1. Al5InP6 (Cm), (010) surface, 11.7 Å film: PBEsol calculated band gap 1.15 eV
2. TaWGe2Si2, film, in (100) orientation,, about 8 Å thick (on the ordered crystal's own axes), with Pt for the outermost Ge: PBE calculated band gap 0.00 eV
3. gamma-GaSe (R3m), sheet, 1 layer: HSE06@PBE calculated band gap 2.86 eV; vs lab value: GaSe (R3m): band gap = 2.3 eV (film, doped, 3 layers, 77 K, Scanning tunnelling spectroscopy)
4. alpha-NaFeO2-type KBiS2, (11-20) face, 6.1 Å film: PBE0@PBE calculated band gap 2.04 eV; vs lab value: bulk KBiS2 (R-3m): band gap = 1.55 eV (powder, diffuse reflectance)
5. α-cristobalite-like CO2, (100) face, 4.0 Å film: PBE0@PBE calculated band gap 7.51 eV
6. 1T-PtSSe, two-dimensional crystal, 2 layers: PBE calculated band gap 0.38 eV
7. Na2TaNbO6 (R3): HSE06@PBE calculated band gap 4.70 eV
8. NbSe2Br2 (P-1), two-dimensional crystal, 1 layer: GLLB-SC calculated band gap 2.02 eV
9. ordered Hf0.5Ti0.5O2 (I-4m2): PBEsol+U calculated band gap 2.67 eV; vs lab value: Hf0.5Ti0.5O2 (orthorhombic, Pbcn): optical gap = 3.42 eV (film, as deposited, indirect allowed transition, XPS Hf:Ti 0.48:0.52, optical absorption)
10. zinc-blende InP (F-43m): PBE0@PBE calculated band gap 1.80 eV; vs lab value: band gap = 1.35 eV (cubic (-43m))
11. rhombohedral BN: HSE06@PBE calculated band gap 5.40 eV; vs lab value: optical gap = 5.95 eV (3-layer polytype, 8 K, micro-photoluminescence)
12. CdZnNb2O7 (C2): PBE0 calculated band gap 5.55 eV
13. Al3P2As (P3m1): LDA calculated band gap 1.24 eV
14. BiSbTe3 (P2/m), two-dimensional crystal, 1 layer: HSE06 calculated band gap 1.19 eV
15. K2TaNbO6 (Fm-3m): HSE06@PBE calculated band gap 3.57 eV; vs lab value: KTa0.5Nb0.5O3 (alloy): band gap = 3.6 eV
16. InF3 (R-3c): PBE0@PBE calculated band gap 6.91 eV; vs lab value: band gap = 8.2 eV